Computed values

With DFT-PBEsol, we obtain for IrPTe (Pmn2_1, orthorhombic) a heat of formation of -0.5 eV per atom.

With r2SCAN+D3(BJ), we obtain for WV2S2Se4 (Cm, monoclinic) a heat of formation of -0.8 eV per atom.

Calculations on Zr3PO (R-3, rhombohedral) with DFT-r2SCAN yield a heat of formation of -1.7 eV per atom.

Calculations on Pb3ZnHg2Te6 (Cmmm) with BLYP (remark: doubtful: it includes the strain energy of another functional's geometry) yield a heat of formation of -0.1 eV per atom.

With PET-MAD-S 1.6 (machine-learned potential), we obtain for Ca4N2BrI (R-3m) a heat of formation of -1.6 eV per atom.

With DFT-HSE06, we obtain for CaLa2Nb2O9 (I4/mmm, tetragonal) a heat of formation of -3.2 eV per atom.

Calculations on KSbSe2 (P4/mbm) with MS1 yield a heat of formation of -0.5 eV per atom.

Calculations on ZrPt2Se4Te2 (P3m1) with r2SCAN-L (remark: doubtful: it includes the strain energy of another functional's geometry) yield a heat of formation of -0.7 eV per atom.

Calculations on LaInZnTeSe2 (Pm, monoclinic) with DFT-PBEsol yield a heat of formation of -0.9 eV per atom.

With DFT-r2SCAN, we obtain for Sr4Ni3Sb (Pmm2, orthorhombic) a heat of formation of -0.2 eV per atom.

With AM05, we obtain for HfCr4Al3 (P4/mmm) (remark: doubtful: it includes the strain energy of another functional's geometry) a heat of formation of 0.1 eV per atom.

Calculations on Ba2Cu3 (R-3m, rhombohedral) with DFT-r2SCAN yield a heat of formation of 0.1 eV per atom.

Calculations on Al5N3PAs (Imm2, orthorhombic) with DFT-PBEsol yield a heat of formation of -0.8 eV per atom.

Calculations on C8H4F2O2 (C2/c, monoclinic) with r2SCAN+D3(BJ)-ATM (remark: doubtful: it includes the strain energy of another functional's geometry) yield a heat of formation of -0.4 eV per atom.

With DFT-PBEsol, we obtain for RbK2Tl3I6 (C2/m, monoclinic) a heat of formation of -1.2 eV per atom.

With DFT-PBEsol, we obtain for TiNi4Cu5 (P4/mmm, tetragonal) a heat of formation of 0.0 eV per atom.

Calculations on La3InTe6 (R3m) with BLYP (remark: doubtful: it includes the strain energy of another functional's geometry) yield a heat of formation of -1.2 eV per atom.

Calculations on Ge3Pb6C (R3m, rhombohedral) with PET-OMAD-S (machine-learned potential) yield a heat of formation of 0.6 eV per atom.

Calculations on In2GaP3 (P-4m2) with DFT-HSE06 yield a heat of formation of -0.4 eV per atom.

Calculations on Gd2Zn2Cu (C2/m, monoclinic) with DFT-PBEsol yield a heat of formation of -0.3 eV per atom.

With DFT-PBEsol, we obtain for RbSr2BiO5 (Immm) a heat of formation of -2.0 eV per atom.

When C5H12O4 (I-4) is measured, the formation enthalpy is -920.5 kJ/mol (combustion calorimetry). With r2SCAN+rVV10, we obtain for tetragonal pentaerythritol (C5H12O4) a heat of formation of -0.5 eV per atom.

With DFT (LDA), we obtain for PdGaSn (R3m, rhombohedral) (remark: doubtful: it includes the strain energy of another functional's geometry) a heat of formation of -0.2 eV per atom.

Calculations on Ba2CuCl6 (I4/mmm) with OFR2 yield a heat of formation of -2.0 eV per atom.